DFT results

| crystal | symmetry | theory | result | measured |
|---|---|---|---|---|
| BaTe | Pm-3m | r²SCAN+rVV10 shifted to the HSE06 gap | direct absorption coefficient at 589 nm 9.1 per μm; ideal solar cell efficiency for a 0.5 μm thick absorber with direct absorption only 22.6 % | - |
| SrCaAg3 | Cmcm, No. 63 | DFT-r2SCAN | orbital-resolved DOS at E_F for Sr 4d (eV⁻¹ per Sr atom) 0.53; orbital-resolved DOS at E_F for Ca 3d (eV⁻¹ per Ca atom) 0.48; orbital-resolved DOS at E_F for Ag 4d (eV⁻¹ per Ag atom) 0.028 | - |
| Li4ScSbO6 | C2 | DFT-r2SCAN | average volume per atom 9.7 Å³ per atom | - |
| PdZn4 | Cmmm, No. 65 | DFT-r2SCAN | bare Drude plasma energy 7.84 eV; minimum principal-axis bare plasma energy ħω_p,min 7.26 eV; lowest plasmon energy 13.01 eV; −ε_1/ε_2 at 633 nm 0.64; solar absorptance α_s (opaque) 26 %; visible light transmittance of a 10 nm film 20 % | - |
| Heusler Ni2CuSb | - | DFT-r2SCAN | bare Drude plasma energy 6.68 eV; solar absorptance α_s (opaque) 41 %; visible light transmittance of a 10 nm film 36 %; average interband contribution to Im(ε) in the 800–2500 nm range 4.3 | - |
| LaAu5S4 | P-1, No. 2 | DFT-r2SCAN | mean La Bader volume 22.2 Å³; mean Au Bader volume 24.3 Å³; mean S Bader volume 22.9 Å³ | - |
| K(O2)F2 | C2/m, No. 12 | r²SCAN+rVV10 | hole density-of-states effective mass 18 m_0; effective density of states at the valence band edge at room temperature 1.9e+21 per cm³; energy separation to the next valence band of the same spin 0.03 eV | - |
| MgRuO4 | P2/c, No. 13 | r²SCAN shifted to the HSE06 gap | computed E_onset − E_g 0.13 eV; photon energy hν at the 10 per micron onset of direct absorption 1.76 eV; direct absorption coefficient at 589 nm 20 per μm; ideal solar cell efficiency for a 0.5 μm thick absorber with direct absorption only 28.8 % | - |
| Pt2SnBi3 | Pm, No. 6 | r²SCAN+rVV10 | number of 6s electrons per bismuth atom in filled states 1.8; occupied Bi 6s band center relative to the Fermi level -11.11 eV; number of 6p electrons per bismuth atom in filled states 3.1; occupied Bi 6p band center relative to the Fermi level -3.14 eV | - |
| C3H6MnN4O4 | Pca2_1, No. 29 | r²SCAN+rVV10 | average volume per atom 9.2 Å³ per atom | volume 9.63 Å³/atom (293 K, diffraction) |
| C16H10Cl4O6Zn | P-1, No. 2 | r²SCAN+rVV10 shifted to the HSE06 gap | long-wavelength refractive index 1.76; electronic part of the relative permittivity (ε_el) 3.09; RI at 589 nm 1.80; double refraction at long wavelengths 0.187; 589 nm birefringence 0.208; ν_d 26 | - |
| NaGeTaO5 | C2/c, No. 15 | DFT-r2SCAN | energy above the convex hull 0.0 meV per atom; E_coh per atom 5.89 eV per atom; mass per unit volume 5.77 g/cm^3; formation energy E_f calculated with spin–orbit coupling (SOC) -2.501 eV per atom | - |